Calculated properties

According to PET-OMat-S (machine-learned potential), tetragonal SnO2 (P42/nmc, no. 137) has a volume of 11.9 Å³ per atom. As measured, SnO2 (P42/mnm) has a volume of 11.91 Å³/atom (diffraction).
At the SCAN level, tetragonal Bi2RuAlO6 (P4/mmm, no. 123) (remark: doubtful: it includes the strain energy of another functional's geometry) shows an energy of formation of -1.49 eV per atom.
According to r2SCAN meta-GGA, trigonal GaAlNSb (P3m1, no. 156) has an energy of formation of -0.12 eV per atom.
At the DFT (PBE) level, CdSnO3 (C2/m) shows a mean electron mass of 0.17 electron masses.
At the DFT (PBEsol) level, tetragonal ordered Cd0.2Zn0.8Se (I-4m2, no. 119) shows a hole mass (harmonic mean over directions) of 0.204 m_e.
According to PBE0@PBE, monoclinic ordered Ge0.5Si0.5O2 (P21, no. 4) (+0.8% uniaxial strain parallel to [001]) has a computed band gap of 6.89 eV.
According to r²SCAN+D3(BJ), monoclinic ordered Ba0.5Sr0.5Ga2Te4 (C2, no. 5) has a mean electron mass of 0.20 electron masses.
At the DFT (PBEsol) level, alpha-ZrSi (Pnma, no. 62) shows a density of states within about 0.2 eV of the Fermi level of 0.265 states/eV per atom.